Pb2SnSe2Te (Imm2), (010) surface, 12.4 Å film by DFT (PBEsol) => electron affinity 3.65 eV
As3C4PTe2, nanosheet by DFT (PBE) => DOS near E_F (about ±0.4 eV) 0.232 states/eV per atom
Ge by DFT (r2SCAN) => unit-cell parameter a 5.674 Å, mass density 5.282 g/cm^3, average nearest-neighbour interatomic distance 2.457 Å, smallest separation between two non-hydrogen atoms 2.457 Å; vs experiment: a = 5.657 Å (diamond), density 5.323 g/cm³ (cubic, 298 K)
Ag2O3 (Fdd2, No. 43), (0 1 0) surface plane, 9.7 Å film by PBE+D3 => valence band maximum below the vacuum level 6.92 eV
CoHf2Pt3Si4 (Cm, No. 8) by DFT (r2SCAN) => DOS near E_F (about ±0.4 eV) 0.480 states/eV per atom
alpha-GeTe (R3m), (11-20) surface, 8.5 Å film by PBE0@PBE => computed minimum vertical band gap 1.904 eV
CFe4SnTi2 (P4/mmm, No. 123) by DFT (r2SCAN) => DOS near E_F (about ±0.4 eV) 0.279 states/eV per atom
ordered PbHf0.5Zr0.5O3 (R3m, No. 160), neutral v_O center (3-fold site), 30-atom cell, from the pure elements by MACE-MPA-0+D3(BJ) (machine-learned potential) => E_form 5.02 eV
L11 CuPt by DFT (PBE) => ⟨v_F⟩ 7.323 10⁵ m/s
Ba2O9SrTi3 (Pm, No. 6) by DFT (r2SCAN) => unit-cell parameter a 4.002 Å, cell parameter along the b axis 3.945 Å, unit cell dimension c 12.02 Å
As3Ga2In (Imm2, No. 44), (1 0 0) surface plane, 6.1 Å film by DFT (LDA) => average nearest-neighbour interatomic distance 2.460 Å, slab thickness between the outermost nuclei 4.678 Å, minimum atomic pair distance r_min 2.412 Å
S (Cmmm, No. 65), (0 0 1) surface plane, 10.3 Å film by DFT (LDA) => specific surface energy 0.35 J/m^2
S4SnTi (F222, No. 22) by optB88-vdW => computed bandgap energy 0.45 eV
B2MgO6Sr2 (C2/m, No. 12), Ge_B center, 16.7% Ge by DFT (PBE) => unit-cell parameter a 9.244 Å, cell parameter along the b axis 5.290 Å, unit cell dimension c 6.289 Å, average distance from the impurity site to the 3 nearest atoms 1.775 Å, change in average atomic volume 4.410 %
ordered AlAs0.25P0.75 (P-43m, No. 215) by DFT (LDA) (remark: doubtful) => average ε_∞ 8.706, orientationally averaged refractive index in the long-wavelength limit 2.951
CoNiSi4 (I4_1/amd, No. 141), (1 1 0) surface plane, 7.6 Å film by rev-vdW-DF2 => computed bandgap energy 0.00 eV
HgZnSe2 (R3m), (11-20) surface, 10.4 Å film by DFT (r2SCAN) => electron affinity 4.52 eV
ordered Hf0.5Zr0.5O2 (I4_1/a, No. 88), (1 1 0) surface plane, 7.1 Å film by DFT (PBE) => specific surface energy 1.00 J/m^2
BSi2Ti6 (P-62m, No. 189), neutral v_Ti center (11-fold site), 27-atom cell, from the pure elements by DFT (LDA) (remark: doubtful: it includes the strain energy of another functional's geometry) => E_form 4.05 eV
ordered Hf0.5Zr0.25Ti0.25O2 (Cmmm, No. 65) by TPSS => computed maximum gap around the Fermi energy 2.861 eV, computed HOMO-LUMO gap 2.861 eV
Fe2Ni (Immm, No. 71) by DFT (PBE) => DOS near E_F (about ±0.2 eV) 0.750 states/eV per atom, ⟨v_F⟩ 3.430 10⁵ m/s, spin polarisation in the vicinity of the Fermi level -58.69 %, highest spin moment of any atom 2.608 μB
Au2Ca2Pb (P4/mbm, No. 127), In_Pb center, 1 in 6 by DFT (LDA) => ΔE_sub -0.09 eV
ordered Sc0.5In0.5N (P4/mmm, No. 123), (1 1 0) surface plane, 11.4 Å film by DFT (PBEsol) => specific surface energy 1.04 J/m^2
Ga4Ni3 (C2/m, No. 12), (0 0 1) surface plane, 9.3 Å film by vdW-DF-C09 => specific surface energy 1.56 J/m^2